Simulation summary

Q: What does rMS-RPBEl give for TaTiN₂ in Pmn2₁?
A: The volume is 13 Å³ per atom.

Task: estimate the r2SCAN result for double perovskite Ca₃WO₆ (-1.2% biaxial strain parallel to (100)).
Answer: lowest optical phonon at the zone centre (negative if imaginary) 76.97 cm⁻¹

Q: What does GFN1-xTB (tight binding) give for SiSn in P-6m2 (at 1.5 GPa)?
A: The volume is 27 Å³ per atom.

Task: estimate the r2SCAN result for Zn₂SnPbSb₄ in I4̄.
Answer: density of states within about 0.4 eV of the Fermi level 0.097 states/eV per atom, highest zone-centre vibration of the computed cell 198.0 cm⁻¹ and energy of mixing from ZnSnSb2 and ZnPbSb2 in the I-42d structure 0.712 meV/atom

Q: What does PBEsol+D3(BJ) give for Sr₂Zn₃ in P3̄m1?
A: The density of states within about 0.2 eV of the Fermi level is 0.796 states/eV per atom.

Task: estimate the r2SCAN result for Pb₂Sn₂Se₂STe in Cm.
Answer: lowest optical phonon at the zone centre (negative if imaginary) 12.89 cm⁻¹

Task: estimate the GW (G0W0@HSE06) result for Na₆OTe₂ in Fm3̄m.
Answer: calculated band gap 2.0 eV

Task: estimate the SevenNet-0 (machine-learned potential) result for Co2PdNi2 in C2/m.
Answer: lowest optical phonon at the zone centre (negative if imaginary) 141.4 cm⁻¹

Q: What does HSE06 give for TiTa₄NbC₆ in P3m1?
A: The density of states within about 0.4 eV of the Fermi level is 0.261 states/eV per atom.

Q: What does SCAN give for ScAlN₂ in R3̄m (remark: doubtful: it includes the strain energy of another functional's geometry)?
A: The formation energy is -1.8 eV per atom.

Task: estimate the rVV10 result for Ga₂TeS in P3̄m1.
Answer: lowest optical phonon at the zone centre (negative if imaginary) 20.20 cm⁻¹

In the lab, unstrained GaTe (C2/m) shows a volume of 29.94 Å³/atom (diffraction).
Q: What does optB88-vdW give for rocksalt GaTe in Fm3̄m (under uniaxial strain of -3% in the [111] direction)?
A: The volume is 26 Å³ per atom.